Compound  Space group  Case  Functional  Result  experiment
Pb2NiF6  I4/mmm  -  r2SCAN+U+rVV10  highest magnetic moment on any atom 1.72 Bohr magnetons; saturation magnetization 0.00 T; min(E_non-FM) − EFM -60 meV per magnetic atom  -
francium oxide (Fr2O)  R-3m  -  r2SCAN+rVV10  enthalpy of formation -1.15 eV per atom  -
Ta2Co3Ga  P63/mmc  -  r2SCAN  enthalpy of formation -0.21 eV per atom  -
Na3LiMo6Se8  P-1  -  r2SCAN  mean atomic volume 20.2 A^3/atom  -
Zr3NbMoMnGe3  P212121  -  r2SCAN  net magnetization 0.00 μB/atom  -
intermetallic ScCo4Bi  F-43m  -  r2SCAN  mean atomic volume 14.5 A^3/atom  -
Y2NiMnO6  P21/c  -  r2SCAN+U  net magnetization 0.50 μB/atom  saturation moment per atom = 0.497 μB (polycrystal, 5 K, magnetization up to 5 T)
intermetallic LuSc2WRu4  P4/mmm  (110) surface plane  r2SCAN  γ_surf 2.36 J/m²  -
MgPS3F  R-3  -  r2SCAN  r2SCAN high-frequency relative permittivity 4.02  -
iridium indium antimonide IrIn20Sb19  I-4  -  HSE06  theoretical band gap 0.98 eV  -
scandium(III) selenide (Sc2Se3)  R-3m  -  r2SCAN+D4  modulus of rigidity (G) 21 GPa; Young's modulus (Y) 51 GPa  -
potassium molybdenum oxide K3MoO5  P4/nmm  -  r2SCAN+U  density 2.67 g/cc; ΔE vs. competing phases 87 meV per atom  -
GeSiSe4  I-4  -  r2SCAN+rVV10, without spin-orbit coupling, averaged at 300 K, over all directions  mean hole effective mass mh* 1.07 m_e  -
silicon monoselenide (SiSe)  Cmc21  -  r2SCAN+rVV10  modulus of rigidity (G) 21 GPa; Young's modulus (Y) 51 GPa  -
tungsten molybdenum gold silicide W2MoAu2Si5  Pmmn  -  r2SCAN  density 11.48 g/cc; ΔE vs. competing phases 22 meV per atom; cohesive energy per atom 5.44 eV per atom; DOS at the Fermi level 0.16 per eV per atom  -
UB6O12  R-3  -  r2SCAN  B0 12 GPa  -
calcium magnesium sulfide Ca3MgS4  Cmmm  -  HSE06  theoretical band gap 3.56 eV  -
mercury beryllium telluride HgBeTe2  I-42d  (110) surface plane  r2SCAN+rVV10  ionization potential 5.35 eV  -
indium aluminum phosphide In3AlP4  P-43m  -  a fit to the RPA's screening (on r2SCAN's bands)  screening wavenumber 1.19 Å⁻¹  -
intermetallic Mn2FeIr5  Amm2  -  r2SCAN  net magnetization 0.00 μB/atom  -
barium silver oxide Ba2AgO3  Immm  -  r2SCAN+rVV10  density 6.65 g/cc; ΔE vs. competing phases -46 meV per atom; cohesive energy per atom 4.78 eV per atom; DOS at the Fermi level 0.10 per eV per atom  -
thallium tantalum oxide TlTaO4  P2/c  -  HSE06  mean atomic volume 12.8 A^3/atom  -
chalcopyrite copper gallium telluride  -  -  r2SCAN+rVV10  B0 58 GPa  bulk modulus = 44 GPa (chalcopyrite)
tantalum copper carbide Ta7CuC8  Fm-3m  -  r2SCAN  density 13.37 g/cc; cohesive energy per atom 7.93 eV per atom; DOS at the Fermi level 0.407 per eV per atom  -
SbCNS3F6  P-1  -  HSE06  theoretical band gap 1.12 eV  -
calcite-type indium borate  -  neutral point defect V_O, O-rich chemical potentials  r2SCAN  defect formation enthalpy ΔHf 5.90 eV  -
zirconium niobium carbide Zr3Nb8C7  P-3m1  -  r2SCAN  modulus of rigidity (G) 132 GPa; Young's modulus (Y) 331 GPa  -
LiCu2SbO4  C2/c  (11-1) surface plane  r2SCAN  γ_surf 0.61 J/m²  -
platinum tin silicide PtSnSi  F-43m  -  r2SCAN  mean atomic volume 19.5 A^3/atom  -
AgVP2Se6  P1  -  r2SCAN+rVV10  enthalpy of formation -0.38 eV per atom  -
calcium pyroantimonate (Ca2Sb2O7)  Fd-3m  (110) surface plane  r2SCAN  vacuum work function 5.63 eV  -
Sr6YAl(BO3)6  R-3  -  r2SCAN+U, at the ground state's structure  estimated energy of the trivalent cerium 5d state below the bottom of the conduction band 1.27 eV  -